Simulation summary

cubic CaF₂, -1.5% (110) biaxial strain
functional: PBEsol
atomic volume: 13.0 Å^3/atom
expt.: unstrained CaF2 (Fm-3m): volume 13.50 Å³/atom (100 K, diffraction)

tetragonal Ag₅Ta (P4/mmm)
functional: PBEsol
atomic volume: 16.7 Å^3/atom

β-SnS
functional: HSE06
atomic volume: 24.5 Å^3/atom
expt.: SnS (Pnma): volume 24.19 Å³/atom (diffraction)

hexagonal Li₂Pd₃Sr (P6/mmm)
functional: PET-OMat-S (machine-learned potential)
atomic volume: 18.1 Å^3/atom